Within rVV10, FeS (P4/nmm) (ε = +2% along [100], all other strain components zero) is found to have a calculated band gap of 0.0 eV. In the lab, unstrained FeS (hexagonal troilite, P-62c) shows a band gap of 0.04 eV. Within HSE06, WTi3Si3Ge (Pm) is found to have a calculated band gap of 0.0 eV. I2Br (C2) (+1% uniaxial strain along [010]) was studied in HSE12s+SOC, where its calculated band gap equals 1.9 eV. Within sX-LDA, AlGa3In2P6 (P3m1) is found to have a calculated band gap of 1.2 eV. 1T-NbSe2 (P-3m1) (+1.5% uniaxial strain along [1-100], other dimensions held) was studied in HSE06+D3(BJ), where its calculated band gap equals 0.0 eV. In experiments on unstrained NbSe2 (P63/mmc), the band gap is 0 eV (a metal, no gap). Within HISS, Al3GaP3Sb (Cm) (ε = -3% along [010], all other strain components zero) is found to have a calculated band gap of 1.2 eV. Within HSE06+D3(BJ), Hf2SSeTe4Zr (Cm) is found to have a calculated band gap of 0.0 eV. AuSrZn (Imma) (in the SrRhZn lattice) was studied in HSE06, where its calculated band gap equals 0.0 eV.